monoclinic ordered Sn0.5Ge0.5Se0.25Te0.75 [No. 8]
functional: GGA-PBE
volume: 29.5 Å³/atom

tetragonal O4ScTa [No. 115]
functional: GGA-PBE
volume: 10.8 Å³/atom

tetragonal Ca2Pb3Sn3 [No. 115], +1.5% biaxial strain in (001), no Poisson relaxation
functional: GGA-PBEsol
mean distance to the nearest neighbour: 3.392 Å
shortest distance from Sn to its first shell of neighbours: 3.381 Å
longest distance from Sn to its first shell of neighbours: 3.440 Å

Ni4GeSi3 [R3]
functional: GGA-PBE
volume: 12.0 Å³/atom

cubic BaMnO6SnW [No. 216]
functional: GGA-PBEsol
magnetic moment: 0.46 μB/atom

trigonal S4SnTi [No. 164]
functional: GW (G0W0 from PBE)
calculated band gap: 1.12 eV

SnWO5 [Pmn21]
functional: GGA-PBE
electron effective mass: 0.73 m_e

trigonal Au3Cu5Sb8 [No. 164], under biaxial strain of +1% in the (0001) plane
functional: MACE-MPA-0 (machine-learned potential)
energy relative to the unstrained cell: 1.541 meV/atom
mean in-plane stress, positive in tension: 1.145 GPa

famatinite-type Ga0.75Al0.25As, +1% axial strain in the [100] direction
functional: rev-vdW-DF2
calculated band gap: 0.61 eV
measured: Ga0.75Al0.25As (alloy, F-43m): band gap 1.81 eV (film, 300 K, direct, reflectivity)

MgZn3O4 [Pm]
functional: GGA-PBEsol
volume: 11.9 Å³/atom

O2Sn, nanosheet
functional: GGA-PBE
calculated smallest direct gap: 3.151 eV

tetragonal O2Te [No. 136]
functional: r²SCAN+D3(BJ)
volume: 14.3 Å³/atom
measured: volume 14.50 Å³/atom (diffraction)

orthorhombic CHfSiTi [No. 31], under biaxial strain of +2.4% in the (001) plane
functional: GGA-PBE
density of states within about 0.2 eV of the Fermi level: 0.389 states/eV per atom

tetragonal ordered In0.5Ga0.5Bi [No. 115]
functional: GGA-PBE
remark: doubtful
density of states within about 0.2 eV of the Fermi level: 0.243 states/eV per atom

4H-ZnS [P63mc], -4.5% biaxial strain in the (0001) plane
functional: PET-MAD-S 1.6+D3(BJ) (machine-learned potential)
energy relative to the unstrained cell: 40.95 meV/atom
mean in-plane stress, positive in tension: -8.021 GPa

SnGe3S4 [C2/m], -3% biaxial strain in the (001) plane, other dimensions held
functional: r²SCAN
calculated band gap: 0.00 eV
measured: Ge0.75Sn0.25S (Pnma): band gap 1.4 eV (nanostructure, diffuse reflectance)

monoclinic As2Br2HgIn2 [No. 5]
functional: MACE-MPA-0 (machine-learned potential)
remark: doubtful: it relaxed to a cell whose proportions differ from the given one's by over 8%; without LO-TO splitting
highest zone-center phonon: 227 cm-1

wolframite-type MgO4W [No. 13], under biaxial strain of -2% in the (010) plane
functional: MACE-MPA-0+D3(BJ) (machine-learned potential)
energy relative to the unstrained cell: 7.294 meV/atom
mean in-plane stress, positive in tension: -5.303 GPa

orthorhombic HfO2 [No. 29]
functional: r²SCAN+rVV10
calculated smallest direct gap: 5.091 eV
measured: HfO2 (phase not stated): smallest direct gap 5.9 eV

orthorhombic Cr2MoO9 [No. 65]
functional: GGA-PBEsol
formation energy: -1.48 eV/atom

monoclinic GeO6Si2 [No. 15]
functional: r²SCAN
density: 3.819 g/cm³
mean distance to the nearest neighbour: 1.640 Å
lattice constant a: 9.351 Å
lattice constant b: 8.458 Å
lattice constant c: 5.260 Å
β of the conventional cell: 110.0 °

hexagonal S2ScTl [No. 194], +5.4% [0001]/[1-100] shear strain
functional: LAK
electron effective mass: 1.43 m_e

hexagonal CoIn2O6Ti [No. 187]
functional: GGA-PBEsol
density of states within about 0.2 eV of the Fermi level: 0.309 states/eV per atom
spin polarisation near the Fermi level: -57.97 %
largest spin moment on one atom: 1.032 μB

tetragonal CoNiPdPt [No. 99]
functional: GGA-PBE
formation energy: -0.03 eV/atom